Simulation summary

HSE03+SOC gives the Bi2CdCa2 (100) surface [Cmc21, no. 36] (d_slab = 7.1 Å) a theoretical smallest direct gap of 0.294 eV.

HISS predicts that the ordered ZnS0.25Se0.75 (11-20) surface [P3m1, no. 156] (d_slab = 5.9 Å) has a theoretical smallest direct gap of 3.807 eV.

HSE06 gives TaInO4 [C2/m, no. 12] a theoretical smallest direct gap of 5.744 eV.

Experiment gives AlN (F-43m) a smallest direct gap of 5.93 eV (film, spectroscopic ellipsometry). HSE12s predicts that AlN [P42/mnm, no. 136] has a theoretical smallest direct gap of 5.423 eV.